Computed values

W2MoSiC4 (P3m1, No. 156), -3% biaxial strain parallel to (0001) / DFT-r2SCAN / unit cell dimension a 3.023 angstrom / c-axis length 23.47 angstrom / density 9.650 g/cm³ / average nearest-neighbour interatomic distance 1.953 angstrom / shortest center-to-vertex distance in the Si coordination polyhedron 1.842 angstrom / maximum first-shell Si–neighbour separation r_max 1.931 angstrom
CaNi2Sb2O4Se2 (I4/mmm), +1.2% uniaxial strain along [110] / r2SCAN+rVV10 / unit cell dimension a 3.757 angstrom / c-axis length 25.47 angstrom / density 5.754 g/cm³ / average nearest-neighbour interatomic distance 2.199 angstrom / shortest center-to-vertex distance in the O coordination polyhedron 2.085 angstrom / maximum first-shell O–neighbour separation r_max 2.085 angstrom
CoNiCu6 (Cmmm) / DFT-PBEsol / unit cell dimension a 2.643 angstrom / unit-cell parameter b 4.082 angstrom / c-axis length 16.48 angstrom / density 9.318 g/cm³ / average nearest-neighbour interatomic distance 2.427 angstrom
Cu3Ni3Sn2 (Pm, No. 6) / DFT-r2SCAN / unit cell dimension a 4.682 angstrom / unit-cell parameter b 4.280 angstrom / c-axis length 5.267 angstrom / density 9.504 g/cm³ / average nearest-neighbour interatomic distance 2.586 angstrom / β angle of the conventional unit cell 90.47 deg
Nb3MoRu2 (P4/mmm) / DFT-r2SCAN / unit cell dimension a 3.188 angstrom / c-axis length 9.505 angstrom / density 9.915 g/cm³ / average nearest-neighbour interatomic distance 2.731 angstrom / shortest center-to-vertex distance in the Mo coordination polyhedron 2.737 angstrom / maximum first-shell Mo–neighbour separation r_max 2.737 angstrom
In2GeTe4 (I-4m2, No. 119) / DFT-r2SCAN / unit cell dimension a 6.041 angstrom / c-axis length 11.75 angstrom / density 6.295 g/cm³ / average nearest-neighbour interatomic distance 2.924 angstrom
CaAg4P2 (Cmmm, No. 65) / DFT-r2SCAN / unit cell dimension a 4.138 angstrom / unit-cell parameter b 15.06 angstrom / c-axis length 4.127 angstrom / density 6.888 g/cm³ / average nearest-neighbour interatomic distance 2.578 angstrom
B19 TiPt, -1% biaxial strain parallel to (100) / DFT-r2SCAN / unit cell dimension a 4.645 angstrom / unit-cell parameter b 2.736 angstrom / c-axis length 4.808 angstrom / density 13.21 g/cm³ / average nearest-neighbour interatomic distance 2.728 angstrom / shortest center-to-vertex distance in the Pt coordination polyhedron 2.728 angstrom; vs observed: TiPt (Pmma): a = 4.55 Å (powder, X-ray diffraction, on the paper's own axes)